Computed values

In experiments on CaAl2O4 (P21/c), the formation enthalpy is -560 kcal/mol, or -3.47 eV/atom (298 K).
Q: What does r2SCAN give for CaAl₂O₄ (P2₁/m, #11)?
A: The energy of formation is -3.34 eV per atom.

Task: estimate the a hydrogen-like model (on r²SCAN's band mass) result for interstitial Be in Zn2GaO2N (Cmc21) (remark: a hydrogen-like estimate).
Answer: defect's donor level, below the conduction-band bottom 0.03 eV and defect's deepest level, from the nearer band edge 0.11 eV

Q: What does RPA, on RPBE's structures give for the (100) facet of lautite (CuAsS) (sites: 1)?
A: The adsorption energy of OH in the RPA is 1.06 eV, the adsorption energy of OOH in the RPA is 4.33 eV and the adsorption energy of OH less that of OOH in the RPA is -3.27 eV.

When GeO2 (P42/mnm) is measured, the volume is 9.23 Å³/atom (diffraction).
Q: What does PBEsol give for alpha-PbO2-type GeO₂?
A: The volume is 9.2 Å³ per atom.

Task: estimate the r2SCAN result for YFeSi₂(111) (P2₁/m, #11).
Answer: work function 4.11 eV

Q: What does r2SCAN give for U₂RhGe₂ (C2/m, #12) (remark: the magnetic order is undecided)?
A: The largest atomic moment is 2.29 μB, the magnetisation is 0.00 T, the size of the spin polarisation at Fermi level is 0.00 % and the lead of parallel spins over the best other order is -2 meV per magnetic atom.

Task: estimate the an optimally tuned hybrid (PBE-based, with a spin-orbit correction) result for Ag₂Al₂Te₃Se (C2, #5).
Answer: calculated excess of the least direct gap over the band gap, by the optimally tuned hybrid 0.00 eV

Task: estimate the r2SCAN result for SrAu6 (I4/mmm).
Answer: volume 20.2 Å³ per atom

Task: estimate the r²SCAN+D4 result for TbBi2O4Cl (P4/mmm).
Answer: density 8.46 g/cm³ and energy above competing phases -86 meV/atom

Task: estimate the r2SCAN result for Y₂MnSi₂ (C2/m, #12).
Answer: energy of the cheapest swap of two unlike atoms 2.54 eV

Q: What does r2SCAN give for double perovskite Ca₃TeO₆?
A: The bulk modulus is 126 GPa.

Task: estimate the r²SCAN+rVV10 result for BaCuAs2 (Cmcm).
Answer: net moment 0.00 μB per atom

Q: What does r²SCAN+U give for Mn₂O(BO₃) (P2₁/c, #14)?
A: The volume is 10.3 Å³ per atom.

Task: estimate the r2SCAN result for YTiNi (P4/nmm, #129).
Answer: density 5.59 g/cm³, energy above competing phases -33 meV/atom, cohesive energy 4.79 eV/atom and states at Fermi level 0.99 per eV per atom

Task: estimate the r²SCANh result for LaSc₁₅In₁₆O₄₈ (R3, #146).
Answer: calculated band gap 4.58 eV

Q: What does r2SCAN give for Ti₂GeC MAX phase(101̄1)?
A: The surface energy is 2.09 J/m².

Q: What does r²SCAN+rVV10 give for the (102) surface of stannite Cu2ZnGeS4 (I-42m)?
A: The surface energy is 0.72 J/m².

Task: estimate the r2SCAN result for LuPt2Si (Pnma).
Answer: net moment 0.00 μB per atom

Task: estimate the r2SCAN result for Zr₆ON₂(001) (Pnnm, #58).
Answer: surface energy 1.94 J/m²

Measurements on NdFe4B4 (phase not stated) find a saturation moment per atom of 0.189 μB (4.2 K, magnetisation in 1.8 T).
Task: estimate the r2SCAN result for NdFe4B4 (P42/n) (remark: 4f moments left out).
Answer: largest atomic moment 1.82 μB, magnetisation 0.00 T, size of the spin polarisation at Fermi level 0.00 % and lead of parallel spins over the best other order -112 meV per magnetic atom

Task: estimate the r²SCAN+rVV10 result for Ca₅Nb₄O₁₅(101̄3) (P3̄m1, #164) (remark: perhaps lowered by a distortion).
Answer: surface energy 1.52 J/m²

Q: What does r2SCAN give for the (111) surface of Ir7Sn (Fm-3m)?
A: The adsorption energy of H2O by r2SCAN is -0.47 eV, the adsorption energy of NH3 by r2SCAN is -1.15 eV and the adsorption energy of H2O less that of NH3 by r2SCAN is 0.681 eV.

Task: estimate the r2SCAN result for W₂GaC (P6₃/mmc, #194).
Answer: shear modulus 99 GPa and Young's modulus 259 GPa

Task: estimate the r²SCANh result for Cs₃As₂Br₉ (P3̄m1, #164).
Answer: volume 35.4 Å³ per atom

Q: What does r²SCAN+rVV10 give for RbYTe₂ (P6₃/mmc, #194)?
A: The energy of formation is -1.66 eV per atom.

Q: What does r²SCAN+rVV10 give for CaPb₂ (I4₁/amd, #141)?
A: The bulk modulus is 42 GPa.

Task: estimate the r²SCANh result for Zn₈Ge₄Si₄BiP₁₅ (P1, #1).
Answer: calculated band gap 1.59 eV

Q: What does the study of a defect (r²SCAN, against HSE06's band edges) give for B incorporated on the Si sublattice in wurtzite SiC?
A: The defect's formation energy in mid-gap, under the growth that favours it is 1.31 eV.

Task: estimate the r2SCAN result for TiTa₆W₅(001) (Immm, #71) (remark: on the TiTa2W side of (001), with the saddle 2.97 eV below the gas).
Answer: barrier to splitting gaseous CO2 in r2SCAN 0.00 eV

Task: estimate the r2SCAN result for BaLa₄O₆(130) (Cmcm, #63).
Answer: adsorption energy of whole CH4 in r2SCAN -0.13 eV

Task: estimate the r²SCAN+rVV10 result for MgHg₄Se₅ (I4̄, #82).
Answer: net moment 0.00 μB per atom

Task: estimate the r²SCAN+U result for NaBeMnF₅ (P1̄, #2).
Answer: shear modulus 24 GPa and Young's modulus 62 GPa